First-principles data

orthorhombic MnWO₄ (Cmcm, No. 63) by r2SCAN+U => net moment 0.00 μB per atom
cubic CsKHg₂F₆ (Fm-3m, No. 225) by r2SCAN => net moment 0.00 μB per atom
cubic Y₄RuCd (F-43m, No. 216) by r2SCAN => energy of formation -0.33 eV per atom
NaAg4F5 (I4/m) by HSE06 => calculated least direct gap 1.89 eV
orthorhombic CrTiF₇ (Imma, No. 74) by r2SCAN+U => density 3.04 g/cm³
cubic Lu₃SnB (Pm-3m, No. 221) by r2SCAN => shear modulus 66 GPa, Young's modulus 154 GPa
rhombohedral Li₂NiIO₆ (R3, No. 146) by r2SCAN+U => density 4.75 g/cm³, energy above competing phases 15 meV/atom
tetragonal LaAc₃Fe₄O₁₂ (P4₂/nmc, No. 137), transition: Néel by r2SCAN+U fit to orders => mean-field Néel temperature by the fit to orders 961 K, Curie-Weiss temperature by the fit to orders -1125 K, magnon bandwidth by the fit to orders 99 meV, magnon speed by the fit to orders 35.3 km/s
tetragonal MnMo₂O₄ (I4₁/amd, No. 141) by r2SCAN+U => density 5.87 g/cm³
orthorhombic ErPdAl₂ (Cmcm, No. 63) by PBE => energy of formation -0.79 eV per atom
tetragonal MnCrSbO₆ (P-42₁m, No. 113) by r2SCAN+U => spin polarisation of a current along its best direction 0.0 %, largest altermagnetic splitting 0.00 eV, mean altermagnetic splitting 0.000 eV, lead of the best altermagnetic order over the best other -6.8 meV per magnetic atom
orthorhombic Zr₄PtSi₄ (Amm2, No. 38) by r2SCAN => density 7.19 g/cm³, energy above competing phases 10 meV/atom, cohesive energy 6.29 eV/atom, states at Fermi level 0.52 per eV per atom
PbTcO3 (Imma) by r2SCAN => net moment 0.00 μB per atom
orthorhombic NaTiF₄ (Pbcn, No. 60) by r2SCAN => calculated band gap 1.19 eV
tetragonal SrLuCuFeO₅ (P4mm, No. 99) by r2SCAN+U => energy of formation -2.46 eV per atom
trigonal K₂HfF₆ (P-3m1, No. 164) by HSE06 => net moment 0.00 μB per atom
orthorhombic Li₂Sr₃FeN₃ (Pmmm, No. 47) by r2SCAN => density 3.81 g/cm³, energy above competing phases 32 meV/atom, cohesive energy 3.67 eV/atom
orthorhombic CCl₄ (Cmcm, No. 63) by r2SCAN+D4 => density 2.02 g/cm³
orthorhombic NaCuV₂O₆ (Immm, No. 71) by r2SCAN => net moment 0.00 μB per atom
monoclinic Li₂AgF₅ (C2/c, No. 15) by r2SCAN+rVV10 => bulk modulus 42 GPa
rhombohedral In(OH)₃ (R3c, No. 161), compare: structure by RPBE => volume in RPBE 10.48 Å³ per atom, formation energy in RPBE -1.076 eV per atom [experimental value: In(OH)3 (Im-3): formation enthalpy = -895 kJ/mol (298 K)]
U3Si (Pm-3m) by PBE => energy of formation -0.23 eV per atom [experimental value: U3Si (I4/mcm): formation enthalpy = -100 kJ/mol (fluorine bomb calorimetry)]
rhombohedral Li₅Ga₂ (R-3m, No. 166), compare: mixture by RPBE against the same mixture => energy in RPBE above the mixture of its competing phases -5 meV per atom
tetragonal NaLi₂PO₄ (I-42m, No. 121) by HSE06 => net moment 0.00 μB per atom